[PBE+D3(BJ)] MoSe4W (#12), sheet, 2-layer slab: E_vac − E_CBM = 3.84 eV
[GGA-PBEsol] Au3CdSn (#156): cell parameter a = 4.580 Å, c lattice constant = 5.686 Å, mass per unit volume = 13.22 g/cm^3, average nearest-neighbor distance = 2.781 Å, mean separation ⟨d⟩ between tin and its 11 closest neighbors = 3.070 Å
[GGA-PBE] copper (Cu), (110) film, approximately 10 Å thick, with Fe on the outermost Cu sites: calculated bandgap energy = 0.00 eV
[PBE+D3] Al2AsP (#160), (11-20) slab, 17.7 Å thick film: E_vac − E_CBM = 4.39 eV
[GGA-PBEsol] L10 NiFe (P4/mmm): density of electronic states g(E) within roughly 0.2 eV on either side of the Fermi level = 0.645 states/eV per atom, mean Fermi velocity ⟨vF⟩ = 4.574 10⁵ m/s, spin polarisation of the electronic states near the Fermi level = -28.22 %, maximum local spin moment = 2.541 μB; vs observed: Fe0.5Ni0.5 (alloy, Fm-3m): ordered moment = 2.6 μB (for Fe, neutron diffraction and magnetometry)
[SevenNet-l3i5 (machine-learned potential)] C2SiTa (#186): E_f = -0.01 eV/atom
[GGA-PBEsol] HfN2Ta (#187), (11-20) slab, 6.0 Å thick film: average nearest-neighbor distance = 2.083 Å, film thickness (nucleus to nucleus) = 4.483 Å, min. internuclear distance = 1.997 Å
[HSE06@PBE] tin(II) oxide (SnO) (#31), sheet, 1 ML: E_vac − E_CBM = 2.71 eV; vs observed: SnO (P4/nmm): electron affinity = 3.8 eV (printed film about 4 nm thick, UPS)
[r²SCAN] ThCr2Si2-type As2BaRu2, Ge_As, 1/10 substitution: density of electronic states g(E) within roughly 0.4 eV on either side of the Fermi level = 0.386 states/eV per atom
[GGA-PBEsol] AgNi2Sn (#225), (110) slab, 4.3 Å thick film: vacuum work function = 4.56 eV
[GGA-PBEsol] niobium diarsenide (NbAs2) (#12), (100) slab, 4.0 Å thick film: calculated bandgap energy = 0.00 eV; vs observed: bulk NbAs2 (C2/m): band gap = 0 eV (a metal, no gap)
[GGA-PBE] AlAs4Ga5Sb2 (#1): modulus of rigidity (Hill average) = 35.32 GPa, VRH-averaged elastic modulus E = 87.15 GPa, Γ-point frequency of the computational cell's topmost phonon branch = 331.7 cm-1, excess enthalpy over a mechanical mixture of Imm2 Al3As2Sb and Imm2 Ga3As2Sb = 0.343 meV per atom, Poisson's ratio νH in the Hill approximation = 0.234, theoretical Vickers hardness (Hv, empirical model) = 5.334 GPa
[GGA-PBEsol] C2InV (#160), (11-20) slab, 6.8 Å thick film: E_vac − E_CBM = 3.90 eV
[GGA-PBE] Al6Zn (#166), neutral N_i, 28-atom simulation cell: maximum host-atom displacement = 0.153 Å
[GGA-PBEsol] AlGa2InO8Zn2 (#12): modulus of rigidity (Hill average) = 79.75 GPa, VRH-averaged elastic modulus E = 207.8 GPa, Γ-point frequency of the computational cell's topmost phonon branch = 662.8 cm-1, excess enthalpy over a mechanical mixture of Imma InGaZnO4 and Imma AlGaZnO4 = 15.39 meV per atom, Poisson's ratio νH in the Hill approximation = 0.303, longitudinal sound speed in the polycrystalline material = 6.880 km s⁻¹
[r²SCAN] NbNi3 (#59), (100) slab, 4.2 Å thick film: surface formation energy = 2.36 J/m^2
[optB88-vdW] 1T-TiS2 (P-3m1), neutral S vacancy, 27-atom cell (remark: doubtful): density of electronic states g(E) within roughly 0.4 eV on either side of the Fermi level = 0.363 states/eV per atom
[r²SCAN] Mg2O5Zn3 (#8), Au_Mg (site 2 of 2), with 16.7% gold: total spin magnetic moment of the cell = 1 μB, maximum local spin moment = 0.353 μB
[GGA-PBE] manganese thiochromite (MnCr2S4) (#141), In_Mn, 1/4 substitution: cell parameter a = 7.155 Å, c lattice constant = 10.08 Å, mean dopant–neighbour distance over the 4 closest atoms = 2.489 Å, change in cell volume per atom = 1.947 %
[GGA-PBEsol] HfO2 (Pca21), (100) surface, 10.4 Å film: E_vac − E_CBM = 3.08 eV; vs observed: HfO2 (phase not stated): electron affinity = 2.7 eV
[RPBE] aluminium nitride (AlN), neutral H_i, N-rich case, periodic cell with 36 atoms (remark: doubtful: it includes the strain energy of another functional's geometry): defect formation energy = 2.88 eV
[PBE+D4] Al6As3PSb2 (#8) (remark: doubtful): electron band mass = 0.34 m_e
[GGA-PBE] Al2GaN3 (#146), Sn_Ga (site 1 of 2), 1/8 substitution (remark: doubtful): total spin magnetic moment of the cell = 0.480 μB, maximum local spin moment = 0.087 μB
[GGA-PBE] CaO5Ti2 (#59), (010) slab, 17.6 Å thick film: E_vac − E_CBM = 3.87 eV
[HSE06@PBE] BrCs2I (#123), (110) slab, 9.3 Å thick film: ionization potential = 5.78 eV
[vdW-DF-cx] manganous chloride (MnCl2) (#68), neutral V_Mn, 24-atom simulation cell: total spin magnetic moment of the cell = 3 μB, maximum local spin moment = 4.491 μB
[GGA-PBE] Co8Nb3 (#12), (100) slab, 4.0 Å thick film: net magnetic moment μ = 0.55 Bohr magnetons per atom
[AM05] Ba2Cu3LaO6 (#123), neutral V_Ba, 24-atom simulation cell: density of electronic states g(E) within roughly 0.4 eV on either side of the Fermi level = 0.520 states/eV per atom
[GGA-PBEsol] FeNiRh2 (#187), (11-20) slab, 7.8 Å thick film (remark: doubtful): surface formation energy = 2.89 J/m^2
[MEAM (force field)] MnFe2Ni (Pmmm) (remark: without LO-TO splitting): highest optical phonon frequency at Γ = 257 cm-1
[vdW-DF-cx] AlGaInO6Sc (#146): excess enthalpy over a mechanical mixture of R3 ScInGa2O6 and R3 ScInAl2O6 = 4.996 meV per atom
[HSEsol] Al2O6SnZn (#164), In_Al, 1/8 substitution: calculated widest gap in the density of states around EF = 0.314 eV, calculated ε(lowest unoccupied) − ε(highest occupied) = 0.314 eV